GGA-PBE run on hexagonal PbTe in P63/mmc, No. 194, -3% (0001) biaxial strain (remark: without LO-TO splitting) finished: ω_max(Γ) = 107 cm-1; vs lab value: unstrained PbTe (rocksalt, Fm-3m): highest zone-centre phonon 25.81 cm⁻¹ (single crystal, 100 K, inelastic neutron scattering)
SevenNet-l3i5 (machine-learned potential) run on Ge2BiSb3Te8 in Cm, +1.5% uniaxial strain along [010] finished: stress along the uniaxial loading direction (positive for tension) = 0.342 GPa
GGA-PBE run on BiSbSe3, sheet finished: lowest zone-centre optic mode frequency (negative when imaginary) = 45.21 cm-1
SevenNet-l3i5+D3(BJ) (machine-learned potential) run on trigonal ordered Hf0.8Zr0.2Se2 in P-3m1, No. 164, -2.4% (0001) biaxial strain finished: volume = 24 A^3/atom
r2SCAN+rVV10 run on 2H-MoTe2 in P63/mmc, at 1.5 GPa finished: electron band mass = 0.47 m0
PET-OMat-S (machine-learned potential) run on monoclinic ordered Y3Sc0.5Al0.5N4 in C2/m, No. 12 finished: lowest zone-centre optic mode frequency (negative when imaginary) = -81.47 cm-1
MACE-MPA-0 (machine-learned potential) run on HfTaMoC3 in P-3m1, P-3m1 order with 33% unlike pairs finished: Hill shear modulus = 192.4 GPa, isotropic Young's modulus in the Voigt–Reuss–Hill (VRH) scheme = 483.4 GPa, ω_max(Γ) of the simulation cell = 677.1 cm-1, energy difference ΔE with respect to the P3m1 ordered configuration = 4.751 meV per atom, ν_H = 0.256, speed of sound (longitudinal, polycrystalline) = 6.982 km/s
LDA run on Na2TiMoO6 in R3, +1.5% biaxial strain in the (0001) plane finished: volume = 11 A^3/atom